Calculations on PbSnSe2 (P4/mmm) with GGA-PBE (remark: doubtful) yield an elastic constant C44 of 17.69 GPa, a Poisson's ratio (Hill average) of 0.253, a longitudinal speed of sound in a polycrystal of 3.507 km/s, a transverse speed of sound in a polycrystal of 2.016 km/s and an elastic Debye temperature of 217.4 K. Calculations on BiRuO3 (#161) with MACE-MPA-0 (machine-learned potential) yield an elastic constant C44 of 48.16 GPa, a Poisson's ratio (Hill average) of 0.366, a longitudinal speed of sound in a polycrystal of 4.298 km/s, a transverse speed of sound in a polycrystal of 1.976 km/s and an elastic Debye temperature of 283.5 K. Calculations on MoRu2Co (#187) with MACE-MPA-0 (machine-learned potential) yield an elastic constant C44 of 93.14 GPa, a Poisson's ratio (Hill average) of 0.335, a longitudinal speed of sound in a polycrystal of 6.261 km/s, a transverse speed of sound in a polycrystal of 3.119 km/s and an elastic Debye temperature of 436.8 K. With GFN1-xTB (tight binding), we obtain for Al3P2As (#119) an elastic constant C44 of 45.47 GPa, a Poisson's ratio (Hill average) of 0.284, a Vickers hardness (empirical estimate) of 5.256 GPa, a longitudinal speed of sound in a polycrystal of 6.414 km/s, a transverse speed of sound in a polycrystal of 3.521 km/s and an elastic Debye temperature of 420.4 K. Calculations on AlBP2 (#187) with PET-OMat-S+D3(BJ) (machine-learned potential) yield an elastic constant C44 of 1.49 GPa and a Poisson's ratio (Hill average) of 0.382. With PET-OMat-S (machine-learned potential), we obtain for RuNi2Si6 (#164) an elastic constant C44 of 32.51 GPa, a Poisson's ratio (Hill average) of 0.403, a longitudinal speed of sound in a polycrystal of 6.166 km/s, a transverse speed of sound in a polycrystal of 2.489 km/s and an elastic Debye temperature of 348.4 K. With GGA-PBEsol, we obtain for HgZnSe2 (P63mc) an elastic constant C44 of 17.48 GPa, a Poisson's ratio (Hill average) of 0.348, a longitudinal speed of sound in a polycrystal of 3.434 km/s, a transverse speed of sound in a polycrystal of 1.656 km/s and an elastic Debye temperature of 188.1 K. With PET-MAD-S 1.6 (machine-learned potential), we obtain for B12PbSn (#123) an elastic constant C44 of 45.43 GPa, a Poisson's ratio (Hill average) of 0.284, a longitudinal speed of sound in a polycrystal of 7.142 km/s, a transverse speed of sound in a polycrystal of 3.925 km/s and an elastic Debye temperature of 597.6 K. With GGA-PBE, we obtain for Na (#229) an elastic constant C44 of 6.18 GPa and a Poisson's ratio (Hill average) of 0.338. Experiment gives it a C44 of 4.2 GPa (bcc) and a Poisson's ratio of 0.32 (polycrystal). With PET-OMAD-S (machine-learned potential), we obtain for Al3AsSb2 (#156) an elastic constant C44 of 26.04 GPa. Calculations on Ta2WMo2C5 (P3m1) with PET-OMAD-S (machine-learned potential) yield an elastic constant C44 of 173.8 GPa, a Poisson's ratio (Hill average) of 0.250, a longitudinal speed of sound in a polycrystal of 6.697 km/s, a transverse speed of sound in a polycrystal of 3.865 km/s and an elastic Debye temperature of 580.9 K. With PET-OMAD-S (machine-learned potential), we obtain for HfTiCN (P3m1) an elastic constant C44 of 100.7 GPa, a Poisson's ratio (Hill average) of 0.261, a longitudinal speed of sound in a polycrystal of 6.519 km/s, a transverse speed of sound in a polycrystal of 3.706 km/s and an elastic Debye temperature of 555.4 K. Measurements on HfTiCN (alloy, Fm-3m) find a Poisson's ratio of 0.21 (sound velocity). Calculations on Sn4Ge9Si3 (#156) with PET-MAD-S 1.6 (machine-learned potential) yield an elastic constant C44 of 26.92 GPa. With SevenNet-l3i5 (machine-learned potential), we obtain for NbSF2 (#123) an elastic constant C44 of 21.00 GPa, a Poisson's ratio (Hill average) of 0.322, a longitudinal speed of sound in a polycrystal of 6.690 km/s, a transverse speed of sound in a polycrystal of 3.429 km/s and an elastic Debye temperature of 418.6 K. With PET-OMat-S (machine-learned potential), we obtain for Cd3HgSTe3 (#156) an elastic constant C44 of 12.22 GPa. Calculations on Lu6ZnGeC2 (#123) with PET-MAD-S 1.6 (machine-learned potential) yield an elastic constant C44 of 62.89 GPa. Calculations on MgScGaO4 (#160) with MACE-MPA-0+D3(BJ) (machine-learned potential) yield an elastic constant C44 of 69.39 GPa, a Poisson's ratio (Hill average) of 0.323, a longitudinal speed of sound in a polycrystal of 7.639 km/s, a transverse speed of sound in a polycrystal of 3.906 km/s and an elastic Debye temperature of 579.3 K. Calculations on Li3Bi (#194) with PET-OMAD-S (machine-learned potential) yield an elastic constant C44 of 11.69 GPa, a Poisson's ratio (Hill average) of 0.183, a longitudinal speed of sound in a polycrystal of 3.271 km/s, a transverse speed of sound in a polycrystal of 2.038 km/s and an elastic Debye temperature of 243.9 K. With MACE-MPA-0 (machine-learned potential), we obtain for LiAgBi2O6 (#155) an elastic constant C44 of 43.65 GPa, a Poisson's ratio (Hill average) of 0.341, a longitudinal speed of sound in a polycrystal of 4.235 km/s, a transverse speed of sound in a polycrystal of 2.080 km/s and an elastic Debye temperature of 291.3 K. With PET-OMat-S (machine-learned potential), we obtain for TaSi4C5 (#156) an elastic constant C44 of 83.24 GPa. With vdW-DF-cx, we obtain for delta-NbN an elastic constant C44 of 81.20 GPa, a Poisson's ratio (Hill average) of 0.314, a longitudinal speed of sound in a polycrystal of 7.881 km/s, a transverse speed of sound in a polycrystal of 4.102 km/s and an elastic Debye temperature of 621.3 K. Experiment gives NbN (Fm-3m) a C44 of 117 GPa (295 K, neutron scattering), a Poisson's ratio of 0.26 (sound velocity) and a Debye temperature of 363 K (calorimetric, heat capacity). Experiment gives NbN (hexagonal epsilon-NbN, P63/mmc) a longitudinal speed of sound of 8.77 km/s (ceramic, 300 K, ultrasonic interferometry) and a transverse speed of sound of 4.91 km/s (ceramic, 300 K, ultrasonic interferometry). Calculations on Cd2HgS2Se (#156) with Stillinger-Weber (force field) yield an elastic constant C44 of 28.66 GPa. With MACE-MPA-0 (machine-learned potential), we obtain for CSi11 (#156) an elastic constant C44 of 41.56 GPa. Calculations on Zn4Te3Se (P-43m) with LDA yield an elastic constant C44 of 36.39 GPa, a Poisson's ratio (Hill average) of 0.298, a longitudinal speed of sound in a polycrystal of 4.054 km/s, a transverse speed of sound in a polycrystal of 2.174 km/s and an elastic Debye temperature of 244.3 K.